tetragonal GeSe2 (germanium diselenide) in P4_2/nmc, No. 137 / MACE-MPA-0 (machine-learned potential) (remark: doubtful: it includes the strain energy of another functional's geometry) / E_f: -0.19 eV atom⁻¹; vs experimental value: GeSe2 (phase not stated): formation enthalpy = -93.2 kJ/mol (single crystal, 298.15 K, mean of two discrepant calorimetric methods, uncertainty 12 kJ/mol, fluorine combustion)
orthorhombic Sc3Mn2Cu4Si6 in Immm, No. 71 / GGA-PBE / largest atomic spin magnetic moment: 2.930 μB
Ruddlesden–Popper potassium tetrafluoronickelate / PBE+U / net spin moment: 0.00 μ_B/atom
hexagonal Na2LiSbO4 in P-6m2, No. 187 / MACE-MPA-0 (machine-learned potential) / cell volume per atom: 13.4 A^3/atom
monoclinic LiBiV2O7 in C2, No. 5, under uniaxial strain of +1.6% in the [001] direction / B3LYP / calculated minimum direct band gap: 3.925 eV
gamma-titanium aluminide / PW91 / average DOS within approximately ±0.2 eV of the Fermi level: 0.892 states/eV per atom / mean magnitude of the group velocity on the Fermi surface: 3.721 10⁵ m/s
tetragonal Li2NiH4 in I4/mmm, No. 139 / GGA-PBE / elastic-constant Debye temperature TD: 421.4 K
trigonal CdZnSSe in P3m1, No. 156 / CHGNet 0.3.0+D3(BJ) (machine-learned potential) / cell volume per atom: 23.9 A^3/atom
HfSeTe, two-dimensional (2D) nanosheet, +2% in-plane biaxial strain / GGA-PBEsol / work function Φ: 4.76 eV
Zn5SSe3Te in Imm2, +3% biaxial strain in the (001) plane / DFT-LDA / directionally averaged hole effective mass (harmonic mean): 0.237 m_0 / energy difference ΔE with respect to the unstrained lattice: 8.641 meV atom⁻¹ / mean biaxial stress (tension positive): 1.987 GPa
V3Ti2Ge3 in P63/mcm / revTPSS (remark: doubtful: it includes the strain energy of another functional's geometry) / E_f: -0.48 eV atom⁻¹
hexagonal Fe2CoPt in P-6m2, No. 187 / GGA-PBEsol / E_f: 0.07 eV atom⁻¹
Sb4Bi3Br3 in C2/m, at 2 GPa / PET-OMAD-S (machine-learned potential) / cell volume per atom: 29.7 A^3/atom
paraelectric CDP / LAK (remark: doubtful) / directionally averaged hole effective mass (harmonic mean): 5.434 m_0
orthorhombic Pb2TiNbO6 in Amm2, No. 38 / GGA-PBEsol / average DOS within approximately ±0.2 eV of the Fermi level: 0.277 states/eV per atom
trigonal Ti2Pb3C3Sn2 in P3m1, No. 156 / PET-OMat-S (machine-learned potential) (remark: without LO-TO splitting) / highest Γ-point phonon frequency: 602 cm^-1
InSbTe3 in Amm2 / DFT-LDA / E_f: -0.06 eV atom⁻¹
orthorhombic AuAl in Pnma, No. 62, using the AuGa cell parameters / GGA-PBEsol / average DOS within approximately ±0.2 eV of the Fermi level: 0.216 states/eV per atom
orthorhombic ZrSiO4 (zirconium orthosilicate) in Pmn2_1, No. 31 / r2SCAN meta-GGA / directionally averaged hole effective mass (harmonic mean): 1.845 m_0
rhombohedral ordered AlSe0.5S0.5 in R3m, No. 160 / r2SCAN+rVV10 / directionally averaged hole effective mass (harmonic mean): 0.582 m_0
α-boron in R-3m, No. 166, under uniaxial strain of +1.5% in the [1-100] direction / r2SCAN meta-GGA / energy difference ΔE with respect to the unstrained lattice: 2.061 meV atom⁻¹ / uniaxial stress (tension positive): 6.244 GPa
tetragonal CaIrSi3 in I4mm, No. 107 / GGA-PBE / average DOS within approximately ±0.2 eV of the Fermi level: 0.384 states/eV per atom
rhombohedral RbYS2 in R-3m, No. 166 / SevenNet-l3i5 (machine-learned potential) / cell volume per atom: 27.8 A^3/atom; vs experimental value: volume = 26.95 Å³/atom (302 K, diffraction)
orthorhombic CO2 (carbon dioxide) in Ima2, No. 46 / HSE06@PBE / calculated minimum direct band gap: 9.633 eV
tetragonal CSi9 in I-4m2, No. 119 / GFN1-xTB (tight binding) / frequency of the lowest Γ-point optical mode (negative values denote imaginary frequencies): 102.5 cm^-1
monoclinic TiPdSi2 in P2_1/m, No. 11, P = 3 GPa / PET-OMAD-S (machine-learned potential) / cell volume per atom: 14.3 A^3/atom
rock-salt barium telluride / GGA-PBEsol / density ρ: 5.257 g/cm³ / average distance from each atom to its closest neighbor: 3.472 Å / lattice parameter a: 6.943 Å / Ba-site bond length averaged over the 6 nearest neighbours: 3.472 Å; vs experimental value: density = 5.13 g/cm³ (298 K), a = 6.99 Å (powder, X-ray diffraction)
trigonal PbZnI4 in P3m1, No. 156, -1.2% (0001) biaxial strain / PBE+D3(BJ) / CBM effective mass: 0.44 m_0
orthorhombic LiNbO3 (LN) in Pna2_1, No. 33, +1.2% (001) biaxial strain / GGA-PBEsol / longest Li–X distance (X = first-shell neighbor): 2.588 Å / ε⊥ (normal to the (001) plane): -0.664 %
wurtzite boron phosphide, -1% (0001) biaxial strain / GFN1-xTB (tight binding) / calculated bandgap energy: 2.51 eV; vs experimental value: unstrained BP (F-43m): band gap = 2.0 eV (298 K)
tetragonal Mn6CuAl in P4/mmm, No. 123 / MACE-MPA-0 (machine-learned potential) / E_f: 0.02 eV atom⁻¹
orthorhombic HfZr2O6 in Immm, No. 71, P = 7.5 GPa / HSE06@PBE / calculated bandgap energy: 5.59 eV